Simulation summary

formula  symmetry  system  experiment  method  remark  volume [Å³ per atom]
Na2TaNbO6  R-3  -2% uniaxial strain along [0001]  -  LDA  -  11
GaSc3O6  No. 146  -  -  LDA  -  11
BaTiO3  No. 38  under biaxial strain of -0.8% in the (001) plane  unstrained BaTiO3 (Amm2): volume 12.85 Å³/atom (diffraction)  PBE  -  13
In3GaN3As  No. 38  -  -  GFN1-xTB (tight binding)  -  18
TiSe2  No. 137  -  TiSe2 (P-3m1): volume 21.80 Å³/atom (diffraction)  PET-OMAD-S (machine-learned potential)  -  21
MoCr2Si6  No. 21  under biaxial strain of +0.5% in the (010) plane  -  MACE-MPA-0+D3(BJ) (machine-learned potential)  -  12
Pt3Zn3Sn2  Pmm2  -1.6% uniaxial strain along [100]  -  PBEsol  -  17
ZnGeN2  No. 14  under biaxial strain of +1.5% in the (001) plane  unstrained ZnGeN2 (Pna21): volume 11.40 Å³/atom (diffraction)  MACE-MPA-0 (machine-learned potential)  -  13
ordered Al0.75In0.25  No. 221  under biaxial strain of -1.5% in the (111) plane  -  LDA  -  18
PtFe  R-3m  -  PtFe (P4/mmm): volume 13.80 Å³/atom (diffraction)  PBEsol  not the ground state  13
RbBiTe2  No. 194  -  -  r2SCAN  -  39
Si5C3Ge2  No. 44  -  -  PET-OMat-S (machine-learned potential)  -  14
Mg2SnSiO6  No. 146  -  -  SevenNet-0+D3(BJ) (machine-learned potential)  -  10
PbGe  No. 216  -  -  CHGNet 0.3.0 (machine-learned potential)  -  34
cubic K2SiF6  -  -1.5% [111] uniaxial strain  unstrained K2SiF6 (Fm-3m): volume 14.99 Å³/atom (diffraction)  r2SCAN  -  14
Au2PbP2  Cmcm  -0.75% biaxial strain in the (010) plane  unstrained Au2PbP2 (Cmcm): volume 20.64 Å³/atom (diffraction)  PET-OMat-S (machine-learned potential)  -  21